We ran HSEsol on RuS₂ (space group Pa-3, #205) (lattice fixed to that of FeS₂) and found that its computed band-gap energy is 1.3 eV. In the lab, unstrained RuS2 (Pa-3) shows a band gap of 1.3 eV (indirect).
When Cr3AlN (space group Pm-3m) (on the lattice of Cr3GaN) is calculated with DFT (LDA), the largest local spin magnetic moment μ_spin is 0.000 μ_B, the ν_VRH is 0.304, the aggregate compressional wave velocity V_P is 8.499 km/s, the transverse elastic wave velocity in the polycrystal is 4.506 km/s and the Debye temperature (elastic) is 684.2 K.
We ran hybrid DFT (HSE06) on SnSiC₂ (space group P6₃mc, #186) (+4.5% [1-100]/[0001] shear strain) and found that its computed band-gap energy is 1.9 eV.
We ran rev-vdW-DF2 on ZrTiSi₂ (space group Pmn2₁, #31) (+0.5% equibiaxial strain in (001)) and found that its computed band-gap energy is 0.0 eV.
We ran DFT (r2SCAN) on Al₂SiGeO₇ (space group Cm, #8) and found that its effective mass of electrons is 0.46 mₑ.
We ran revTPSS on AlNbCSi (space group R3m, #160) and found that its average DOS within approximately ±0.2 eV of the Fermi level is 0.279 states/eV per atom and its mean Fermi speed is 5.885 10⁵ m/s.
We ran LAK on Li2TaNbO6 (space group R3) (+2.4% biaxial strain in the (0001) plane, other dimensions held) and found that its hole eff. mass (directional harmonic avg.) is 2.180 mₑ, its energy difference ΔE with respect to the unstrained lattice is 8.222 meV atom⁻¹ and its direction-averaged in-plane stress σ_ip (positive for tension) is 5.694 GPa.
When GaScO₃ (space group R3c, #161) is calculated with DFT (PBE), the cell volume per atom is 11 Å^3/atom.
When W₃NbS₆Se₂ (space group P3m1, #156) is calculated with GFN1-xTB (tight binding), the average DOS within approximately ±0.4 eV of the Fermi level is 0.289 states/eV per atom, the Hill-averaged shear modulus G_H is 26.05 GPa, the modulus of elasticity (Hill average) is 68.26 GPa, the elastic stiffness constant C11 is 176.8 GPa, the elastic stiffness constant C12 is 34.90 GPa and the elastic stiffness constant C13 is 14.10 GPa.
We ran PET-OMAD-S (machine-learned potential) on vacancy-ordered double perovskite Rb₂SnCl₆ (remark: without LO-TO splitting) and found that its highest-frequency Γ mode without LO–TO splitting is 300 1/cm. Measurements on it find a highest zone-centre phonon of 318 cm⁻¹ (at room temperature, by Raman spectroscopy, on small crystals).
We ran DFT (PBEsol) on WZ GaAs and found that its lowest Γ-point phonon frequency excluding acoustic modes (imaginary reported as negative) is 53.09 1/cm.
We ran r²SCAN+D3(BJ) on HfZrTa₂Te₈ (space group P2/m, #10) (under uniaxial strain of +2.4% in the [010] direction, other dimensions fixed) and found that its average distance from each atom to its closest neighbor is 2.836 angstrom, its shortest center-to-vertex distance in the Hf coordination polyhedron is 2.852 angstrom and its d_max from Hf to its first coordination shell is 2.869 angstrom.
We ran r²SCAN+D3(BJ) on NbReS₂Se₂ (space group P-6m2, #187) and found that its cell volume per atom is 20 Å^3/atom.
When MoWO₄ (space group Cmmm, #65) is calculated with DFT (PBEsol), the formation energy per atom is -2.0 eV atom⁻¹.
When BaSi₆N₈ (space group Imm2, #44) (-0.5% equibiaxial strain in (100)) is calculated with MACE-MPA-0 (machine-learned potential), the energy difference ΔE with respect to the unstrained lattice is 0.627 meV atom⁻¹ and the direction-averaged in-plane stress σ_ip (positive for tension) is -1.638 GPa.
We ran PET-OMat-S (machine-learned potential) on Ta₈Nb₂C₅ (space group C2/m, #12) ([100] axis strained uniaxially by +1.5%) and found that its cell volume per atom is 14 Å^3/atom.
When Hg₂Zn₆S₇Se (space group P3m1, #156) (+2% (11-20) biaxial strain, out-of-plane dimension fixed) is calculated with HSE06@PBE, the computed minimum direct energy gap is 1.496 eV.
We ran DFT (r2SCAN) on ScInN₂ (space group Pmn2₁, #31) ([001] axis strained uniaxially by +0.8%) and found that its cell volume per atom is 15 Å^3/atom.
We ran PET-MAD-S 1.6 (machine-learned potential) on AgInAsCl (space group P3m1) and found that its lowest Γ-point phonon frequency excluding acoustic modes (imaginary reported as negative) is 24.32 1/cm.
We ran DFT (r2SCAN) on MnGa₄ (space group Im-3m, #229) (remark: doubtful: it includes the strain energy of another functional's geometry) and found that its formation energy per atom is -0.1 eV atom⁻¹.
We ran DFT (r2SCAN) on HfCoSi2 (space group Pmmm) and found that its cell volume per atom is 14 Å^3/atom.
We ran PET-MAD-S 1.6 (machine-learned potential) on Pb₂STe (space group R-3m, #166) and found that its cell volume per atom is 31 Å^3/atom.
When GeSi₃ (space group P2/m, #10) (under uniaxial strain of +1% in the [100] direction, other dimensions fixed) is calculated with PET-OMAD-S (machine-learned potential), the lowest Γ-point phonon frequency excluding acoustic modes (imaginary reported as negative) is 71.23 1/cm.
When Ba₂GaSbO₆ (space group P4/mmm, #123) is calculated with DFT (PBE), the formation energy per atom is -2.1 eV atom⁻¹.